Simulation summary

Compound	Symmetry	System	measured	Functional	Remark	net spin moment [μB/atom]
Ga<sub>2</sub>InP<sub>4</sub>Ti	P-42m	in the unit cell of InGa<sub>2</sub>AlP<sub>4</sub>	-	GGA-PBEsol	-	0.09
Mo<sub>2</sub>Te<sub>4</sub>V	P-1	-	-	r²SCAN	doubtful	0.00
Fe2CoAlC	P4/mmm	-	-	r²SCAN	-	1.04
IrCo8	I4/mmm	at 8 GPa	-	r²SCAN-L	-	1.54
CoFe<sub>3</sub>Mn<sub>2</sub>	C2/m	ε<sub>biax</sub> = +1.6% in the (001) plane	-	r²SCAN	-	2.58
NiAgRh3	Cm	-	-	GGA-PBEsol	-	0.17
Ni3In	Pm-3m	+5.4% shear strain between [110] and [001]	-	TPSS	-	0.19
GeCu2O4	C2/c	-1.5% biaxial strain in the (110) plane	-	HSE	-	0.00
Al<sub>4</sub>CuMn<sub>3</sub>	Pmmm	ε<sub>biax</sub> = +2.4% in the (001) plane	-	GGA-PBEsol	doubtful	0.66
MnB	Cmcm	-	saturation moment per atom 0.77 μB (10 K, vibrating-sample magnetometry)	optB88-vdW	-	0.81
CrMn2Pd	Fm-3m	-	-	GGA-PBEsol	doubtful	1.18
Br<sub>6</sub>MgV	R-3	ε<sub>biax</sub> = +3% in the (0001) plane	-	GGA-PBEsol	-	0.12
IrCo3Ag3Cu	P-4m2	-	-	OFR2	-	0.80
FeMnNi<sub>5</sub>Pt	Amm2	ε_[100] = +3%, uniaxial	-	BLYP	-	1.19
Co<sub>3</sub>FeV<sub>2</sub>	C2	-	-	SOGGA11	-	0.59
C<sub>10</sub>H<sub>14</sub>FeN<sub>4</sub>O<sub>12</sub>	P-1	at a pressure of 8 GPa	-	B1WC	-	0.10
CsTe<sub>5</sub>UZr	Pmma	[001]–[010] shear strain: +2.25%	-	TM	doubtful	0.23
Al<sub>2</sub>CrNi<sub>3</sub>	Cmmm	parallel spins	-	OFR2	-	0.56
AgCo<sub>7</sub>	Fm-3m	in the unit cell of Rh<sub>7</sub>Ag	-	BEEF-vdW	-	1.56
LaO<sub>4</sub>SrV	Cmcm	-	-	GGA-PBEsol	-	0.26
CoCuPt<sub>4</sub>Ru<sub>2</sub>	P4/mmm	ε<sub>biax</sub> = -1% in the (001) plane	-	GGA-PBEsol	-	0.47
Co<sub>2</sub>FeGa	Fm-3m	at a pressure of 6 GPa	Co2FeGa (Fm-3m) at ambient pressure: saturation moment per atom 1.26 μB	GGA-PBEsol	-	1.24
Fe<sub>5</sub>MnTl<sub>4</sub>	P4/mmm	-	-	optB86b-vdW+SOC	-	1.30
Pt<sub>2</sub>Pu	Fd-3m	-	-	HSE12	-	1.73
Br<sub>7</sub>ClCr<sub>2</sub>	Cm	-	-	r²SCAN	-	0.40
O<sub>8</sub>Ti<sub>3</sub>W	Immm	+2.4% biaxial (001) strain at constant perpendicular cell length	-	r²SCAN	-	0.17
Al<sub>2</sub>CoIr<sub>2</sub>Ti<sub>2</sub>V	P-4m2	ordered, space group P-4m2, 100% unlike pairs	-	GGA-PBEsol	-	0.41
MnGaGe	P4/nmm	+3.6% biaxial strain in the (001) plane, other dimensions held	unstrained MnGaGe (P4/nmm): net moment 0.553 μB/atom (at 4.2 K, from the saturation magnetisation)	LDA+SOC	-	0.54
Fe2Ni9Cu	P4/mmm	-	-	PBEsol+SOC	-	0.90
Pt<sub>2</sub>Ta<sub>5</sub>V	P-4m2	opposite spins on successive (110) layers	-	TM	-	0.00
Sr2FeMoO6 (strontium iron molybdenum oxide)	P4/mmm	P4/mmm order with 33% unlike pairs	Sr2FeMoO6 (tetragonal double perovskite, I4/m): saturation moment per atom 0.36 μB (reduced by Fe/Mo antisite defects)	r²SCAN	-	0.42
hexagonal cesium nickel fluoride	-	FM	CsNiF3 (phase not stated): saturation moment per atom 0.12 μB (4.2 K, not the form ordering near 2.7 K)	WC	-	0.40